Computed values

DD-r2SCANH gives InAl2As3 (space group I-4m2) a calculated lowest direct band-gap energy E_dir of 2.001 eV.

AM05 gives cubic Ca₃NSb (space group Pm3̄m) (at 4.5 GPa) a calculated lowest direct band-gap energy E_dir of 0.164 eV.

TPSSh predicts that SrHfO3 (space group R-3) (+2% biaxial strain in the (0001) plane) has a calculated lowest direct band-gap energy E_dir of 5.467 eV. As measured, SrHfO3 (Pnma) has a band gap of 6.1 eV (film, spectroscopic ellipsometry).

RS-DDH gives tilasite (CaMgAsO₄F) (at 12 GPa) a calculated lowest direct band-gap energy E_dir of 8.486 eV.